With DFT (PBEsol), we obtain for the (001) surface of Zn3Re4Si5O6N10 (space group Pm) a surface energy of 1.60 J/m². With r2SCAN meta-GGA, we obtain for a (113)-oriented surface of Nb2Ni5Cu (space group P4/mmm) (NSP calculation) a work function of 4.57 eV. Calculations on NaLiSiB3 (space group R-3m) with r²SCAN+rVV10 yield a formation energy of -0.13 eV per atom. With r2SCAN meta-GGA, we obtain for a (112)-oriented surface of double perovskite Ca2ScOsO6 (on: cation) an adsorption energy of CO on a metal or metalloid ion of -1.62 eV. Calculations on MoCrAl3Si (space group C2) with r2SCAN meta-GGA yield a shear modulus of 78 GPa and a Young's modulus of 197 GPa. With HSE06 hybrid DFT, we obtain for WO3 (space group Pnma) a calculated band gap of 3.00 eV. When WO3 (P21/c) is measured, the band gap is 2.75 eV (crystalline). Calculations on Cd3BeO4 (space group P-43n) with r2SCAN meta-GGA yield a binding energy of a hydrogen-like donor of 12.6 meV, an orbital radius of a hydrogen-like donor of 34.3 Å and a static permittivity that screens a point charge of 16.8. With r²SCAN+rVV10, we obtain for Ru2SnP2 (space group I4/mmm) a bulk modulus of 167 GPa. Calculations on fluorite-type cobalt disilicide with r2SCAN meta-GGA yield a calculated band gap of 0.00 eV. Calculations on CdZnGa4Se4S4 (space group P-42m) with r2SCAN meta-GGA yield a binding energy of a hydrogen-like donor of 33.1 meV, an orbital radius of a hydrogen-like donor of 23.3 Å and a static permittivity that screens a point charge of 9.4. With r2SCAN meta-GGA, we obtain for α-anhydrous magnesium sulfate a volume of 11.0 Å³ per atom. Experiment gives it a volume of 10.96 Å³/atom (4 K, diffraction). Calculations on a (010)-oriented surface of AgPbZn2(AsO4)3 (space group C2/c) with r2SCAN meta-GGA yield a surface energy of 0.61 J/m². Calculations on a (101)-oriented surface of Na2ReO4 (space group I4/mmm) with r2SCAN meta-GGA (remark: perhaps lowered by a distortion) yield a surface energy of 0.66 J/m². Calculations on RuPt4 (space group P4/nmm) with r2SCAN meta-GGA yield a magnetic moment of 0.00 μB per atom. Calculations on a (103)-oriented surface of chalcopyrite magnesium silicon arsenide with r2SCAN meta-GGA yield a surface energy of 0.86 J/m². With r2SCAN meta-GGA, we obtain for Ti6SiN4 (space group Cmcm) a volume of 11.1 Å³ per atom.